Computed values

Q: What does DFT (r2SCAN) give for magnesium metasilicate post-perovskite (Cmcm, orthorhombic)?
A: The G$_{VRH}$ is 129.7 GPa, the aggregate Young's modulus Y (VRH) is 326.7 GPa, the ν$_{VRH}$ is 0.260, the longitudinal sound velocity v$_{l}$ (polycrystalline) is 9.856 km/s and the polycrystalline transverse sound velocity is 5.614 km/s.
When MgSiO3 (Ca-poor pyroxene) is measured, the shear modulus is 76 GPa. When MgSiO3 (Pbca) is measured, the Poisson's ratio is 0.215 (295 K, Voigt-Reuss-Hill average of measured elastic constants). When MgSiO3 (orthorhombic) is measured, the transverse speed of sound is 4.864 km/s (single crystal, 298 K, Hill average from single-crystal elastic constants, Brillouin scattering). When MgSiO3 (perovskite, Pnma) is measured, the longitudinal speed of sound is 10.7 km/s (300 K). When MgSiO3 (phase not stated) is measured, the Young's modulus is 90 GPa (ceramic).

Task: estimate the DFT (PBEsol) result for Ru$_{5}$CoPd$_{3}$Pt (Pmm2, orthorhombic).
Answer: magnetic moment per atom 0.2 Bohr magnetons per atom